orthorhombic Ca₃YZn₄ (Amm2) | r2SCAN | mean linear thermal expansion at 300 K in the full quasi-harmonic approximation by r2SCAN: 19.6 10⁻⁶/K | share of the positive part of the expansion at 300 K that modes with a negative Grüneisen parameter cancel, by r2SCAN: 4 % | product of Young's modulus and the square of r2SCAN's mean linear expansion at 300 K: 12.0 J/(m³ K²)
monoclinic Zn₅In₂S₈ (1 0 1) surface (P2) | r2SCAN | surface energy: 0.57 J/m2
AuCu3-type YIn3 (Pm-3m) | linear response in r2SCAN | electron-phonon coupling λ in r2SCAN, with any correction for spin-orbit coupling: 0.51
orthorhombic SrCaMgAs₂ (Cmc2₁) | DD-r2SCANH with spin-orbit coupling | excess of the least direct gap over the band gap by DD-r2SCANH: 0.30 eV
cubic sodium thioantimonate(III) (Na₃SbS₃) (P2₁3), (1 0 0)-oriented surface | r2SCAN+rVV10 | ionization energy: 5.03 eV
rhombohedral ordered RuSe₀.₅S₁.₅ (R3̄), temperature: 600, bands: hse06, carriers: electrons, doping: 19 | strained cells' levels (r2SCAN, without spin-orbit coupling) | electrons' deformation potential: 0.5 eV
tetragonal Gd₃AlO (P4/mbm) | r2SCAN | formation energy: -1.43 eV/atom
Ba2ZnSe3 (Pnma) | r2SCAN | formation energy: -1.88 eV/atom
Lu4Hf3O12 (P-1) | r2SCAN | Debye mean of the sound speeds: 3.22 km/s | highest sound speed in any direction: 5.83 km/s | lowest sound speed in any direction: 2.34 km/s | acoustic impedance of a polycrystal: 54.2 MRayl | least lattice thermal conductivity at 300 K by Cahill's model: 1.02 W/(m K)
Li3MgZn (R3m) | r2SCAN | net magnetic moment: 0.00 μB/atom
rhombohedral Tm₂GeTe (R3̄m) | r2SCAN+rVV10 | shear modulus: 48 GPa | Young's modulus: 116 GPa
La2Ge2Se (R-3m) | r2SCAN+D4 | bulk modulus: 69 GPa
tetragonal AgZn₂AlSe₄ (I4̄2m) | r2SCAN+rVV10 | lattice thermal conductivity in its best direction at 300 K by the Boltzmann equation in r2SCAN: 3.14 W/(m K)
Os2Be2Al (P4/mbm) | r2SCAN | formation energy: -0.42 eV/atom
orthorhombic SrRh₂Al₁₀ (Cmcm) | G0W0 from r2SCAN | lifetime of electrons at 2 eV by G0W0: 13.4 fs | inelastic mean free path of electrons at 2 eV by G0W0: 6.1 nm | inelastic mean free path of electrons at 5 eV by G0W0: 1.3 nm | lifetime of holes at 2 eV by G0W0: 15.0 fs | inelastic mean free path of holes at 2 eV by G0W0: 5.15 nm
orthorhombic BaMg₅Al₂ (Immm) | r2SCAN, from the Fermi surface | mean plasma frequency: 4.19 eV
beta-lithium orthotantalate | HSE06 | calculated band gap: 6.30 eV; vs observed: smallest direct gap = 4.85 eV (diffuse reflectance)
tetragonal AgPN₂ (I4̄2d) | a model fitted to full electron-phonon transport (PBEsol, on bands fitted to HSE06's, with spin-orbit coupling) | best power factor with holes, as a mean over directions, by a model fitted to full matrix elements: 15 μW/(cm K²)
chalcopyrite MgSnAs₂ | Boltzmann equation in r2SCAN+rVV10 | share of the lattice thermal conductivity that is tunnelling between modes at 300 K by the Boltzmann equation in r2SCAN: 0.93 % | ratio of the best direction's lattice thermal conductivity to the worst's at 300 K by the Boltzmann equation in r2SCAN: 1.04 | lattice thermal conductivity in its worst direction at 300 K by the Boltzmann equation in r2SCAN: 12.90 W/(m K) | mean width of the phonons, as a share of their frequency, at 300 K by the Boltzmann equation in r2SCAN: 0.77 % | mean lattice thermal conductivity in r2SCAN with dispersion forces at 300 K: 13.1 W/(m K)
alpha-Zn2V2O7 (C2/c) | HSE06, of the electrons alone, at long wavelengths | birefringence: 0.046 | refractive index: 1.919
orthorhombic CsLaZnTe₃ (Cmcm) | HSE06 | calculated band gap: 2.27 eV; vs observed: band gap = 2.12 eV (orthorhombic, approximate)
B3 aluminum arsenide | r2SCAN+rVV10, quasi-harmonic to first order | mean linear thermal expansion from 300 to 1000 K by r2SCAN: 5.0 10⁻⁶/K | thermal pressure coefficient at 300 K by r2SCAN: 0.97 MPa/K | mean Grüneisen parameter at 300 K by r2SCAN: 0.61 | mean linear thermal expansion at 300 K by r2SCAN: 4.2 10⁻⁶/K; vs observed: Grüneisen parameter = 0.66 (high-temperature value, thermal expansion), linear thermal expansion coefficient = 5.2 10⁻⁶/K (sphalerite, 300 to 1100 K, mean, from lattice parameter data)
alpha-CaAlF5 (C2/c) | r2SCAN+rVV10 | volume: 12.9 Å³/atom; vs observed: volume = 13.09 Å³/atom (diffraction)
NaIr4Sb12 (Im-3) | r2SCAN | volume: 24.3 Å³/atom
tetragonal BaCu₂As₂ (I4/mmm) | r2SCAN+rVV10 | bulk modulus: 67 GPa
orthorhombic lithium hafnate (Li₂HfO₃) (Cmmm), temperature: 300, mass of: Li, mass: 39.1 | Boltzmann equation in the hybrid HSE06, with Li's mass set to 39.1 | share of the lattice thermal conductivity that is tunnelling between modes at 300 K by the Boltzmann equation in HSE06, with one element's mass changed: 5.15 % | share of the heat-carrying phonons' scattering that is by four-phonon collisions at 300 K by the Boltzmann equation in HSE06, with one element's mass changed: 17.6 % | free path beyond which half of the heat is carried at 300 K by the Boltzmann equation in HSE06, with one element's mass changed: 47.7 nm | lattice thermal conductivity along a at 300 K by the Boltzmann equation in HSE06, with one element's mass changed: 9.27 W/(m K) | lattice thermal conductivity along b at 300 K by the Boltzmann equation in HSE06, with one element's mass changed: 3.93 W/(m K) | lattice thermal conductivity along c at 300 K by the Boltzmann equation in HSE06, with one element's mass changed: 8.51 W/(m K)
monoclinic gadolinium disulfide (GdS₂) (P2₁/c) | HSE06 | free path beyond which half of the heat is carried at 300 K by the Boltzmann equation in HSE06: 19.2 nm | share of the heat-carrying phonons' scattering that is by four-phonon collisions at 300 K by the Boltzmann equation in HSE06: 5.3 %
tetragonal CuZn₂AlSe₄ (I4̄2m) | HSE06, with r2SCAN's spin-orbit correction | calculated band gap in the photodiode: 2.21 eV
ZnSnO2 (C2/m) | r2SCAN | net magnetic moment: 0.00 μB/atom
hexagonal V₅Ge₃C (P6₃/mcm) | r2SCAN | net magnetic moment: 0.00 μB/atom
orthorhombic CaFeOSe (Pnma) | Boltzmann equation in the hybrid HSE06 | share of the lattice thermal conductivity that is tunnelling between modes at 300 K by the Boltzmann equation in HSE06: 3.28 % | mean width of the phonons, as a share of their frequency, at 300 K by the Boltzmann equation in HSE06: 1.56 %
Ba3Ga3NbSi2O14 (P321) | r2SCAN | formation energy: -2.88 eV/atom